Calculated properties

Q: What does r2SCAN give for Bi2CN2O2 in No. 164?
A: The onset of strong absorption (10 per μm) is 2.845 eV, the reflectance at 589 nm is 21.39 %, the refractive index at 589 nm is 2.721, the extinction coefficient at 589 nm is 0.000, the refractive index at 193 nm is 1.618 and the extinction coefficient at 193 nm is 1.697.

Q: What does GFN1-xTB (tight binding) give for In6PAs5 in No. 21?
A: The volume is 27.8 Å³/atom.

Q: What does PBEsol give for Bi2AlS4I in C2/m?
A: The theoretical band gap is 1.49 eV.

Q: What does r2SCAN give for CaYSe2 in No. 166 (+1.5% biaxial strain in the (0001) plane)?
A: The lattice constant a is 4.163 Å, the lattice constant c is 20.16 Å, the density is 4.726 g/cm³, the mean distance to the nearest neighbour is 2.923 Å, the shortest distance from Se to its first shell of neighbours is 2.914 Å and the longest distance from Se to its first shell of neighbours is 2.950 Å.

Task: estimate the r2SCAN result for In2AlP2As in P3m1 (+0.8% biaxial strain in the (0001) plane).
Answer: mean electron effective mass 0.10 m_e

Task: estimate the LDA result for rock-salt neptunium nitride.
Answer: net magnetic moment 1.28 μB/atom
Experimentally, NpN (Fm-3m) has a saturation moment per atom of 0.7 μB (NaCl type, extrapolated to 0 K).

Task: estimate the PBEsol result for ordered Mg0.2Cd0.4Zn0.4O in No. 9.
Answer: volume 13.4 Å³/atom

Q: What does PET-OMat-S (machine-learned potential) give for ZnIn2Se4 (zinc indium selenide) in No. 111 (remark: without LO-TO splitting)?
A: The highest zone-center phonon frequency is 202 cm-1.

Q: What does PET-OMat-S (machine-learned potential) give for RhSi (rhodium silicide) in No. 12?
A: The volume is 13.3 Å³/atom.
When RhSi (P21/c) is measured, the volume is 13.04 Å³/atom (diffraction).

Q: What does SevenNet-0 (machine-learned potential) give for Cs2LuScTe4 in No. 166?
A: The shear modulus (Hill average) is 10.72 GPa, the Young's modulus (Hill average) is 27.80 GPa, the elastic constant C11 is 41.89 GPa, the elastic constant C12 is 15.12 GPa, the elastic constant C13 is 14.63 GPa and the elastic constant C33 is 33.87 GPa.

Task: estimate the SOGGA result for AlB2-type zirconium diboride in No. 191 (-2% uniaxial strain along [1-100]).
Answer: volume 9.9 Å³/atom
Experiment gives unstrained ZrB2 (P6/mmm) a volume of 10.18 Å³/atom (diffraction).

Q: What does PBEsol give for KTl2TaSe4 in No. 121 (remark: without LO-TO splitting)?
A: The highest zone-center phonon frequency is 272 cm-1.

Task: estimate the LDA result for Nb4RhCu in Cmmm.
Answer: volume 15.8 Å³/atom

Task: estimate the r2SCAN result for Pu2C3-type yttrium sesquicarbide (at 16 GPa).
Answer: lattice constant a 7.966 Å, density 5.620 g/cm³, mean distance to the nearest neighbour 1.767 Å, shortest distance from Y to its first shell of neighbours 2.427 Å, longest distance from Y to its first shell of neighbours 2.733 Å and change in volume -9.752 %
Experiment gives Y2C3 (Pu2C3 type, I-43d) a = 8.233 Å (prepared at 70 kbar, 1300 C, X-ray diffraction) and a density of 5.09 g/cm³ (X-ray density; prepared at 70 kbar, 1300 C, X-ray diffraction).

Q: What does AM05 give for WTa2Co in No. 166 (remark: doubtful: it includes the strain energy of another functional's geometry)?
A: The formation energy is 0.30 eV/atom.

Q: What does LAK give for Ta4CoP in No. 124?
A: The density of states within about 0.4 eV of the Fermi level is 0.582 states/eV per atom.

Task: estimate the LAK result for Pt4Te in No. 114 (remark: doubtful: the average over energy may be far from the value at the Fermi level itself, and can even change the other way).
Answer: density of states within about 0.2 eV of the Fermi level 0.481 states/eV per atom

Task: estimate the EAM (force field) result for Au3Mg in I4/mmm (-1% uniaxial strain along [001]).
Answer: energy relative to the unstrained cell 0.222 meV/atom and uniaxial stress, positive in tension -0.389 GPa

Q: What does PBEsol give for InB4PSb4 in I-4?
A: The hole mass (harmonic mean over directions) is 0.236 m_e, the shear modulus (Hill average) is 68.27 GPa, the Young's modulus (Hill average) is 165.1 GPa, the elastic constant C11 is 171.9 GPa and the elastic constant C12 is 52.32 GPa.

Q: What does MACE-MPA-0 (machine-learned potential) give for BaSiP2O8 in No. 12?
A: The shear modulus (Hill average) is 54.24 GPa, the Young's modulus (Hill average) is 132.7 GPa, the Poisson's ratio (Hill average) is 0.224, the longitudinal speed of sound in a polycrystal is 6.355 km/s, the transverse speed of sound in a polycrystal is 3.791 km/s and the elastic Debye temperature is 530.9 K.

Task: estimate the r2SCAN+D3(BJ) result for S (sulfur) in No. 63 (at 4.5 GPa).
Answer: hole mass (harmonic mean over directions) 0.401 m_e

Task: estimate the r2SCAN+D3(BJ) result for B-type scandium oxide (at 1.5 GPa).
Answer: volume 10.9 Å³/atom
In experiments on Sc2O3 (Ia-3) at ambient pressure, the volume is 11.80 Å³/atom (diffraction).

Task: estimate the PET-OMAD-S (machine-learned potential) result for NiCu5 in No. 65 (at 2.5 GPa).
Answer: volume 10.9 Å³/atom

Q: What does HSE06 give for Li2MgY3S6 in No. 12?
A: The bulk modulus is 64 GPa.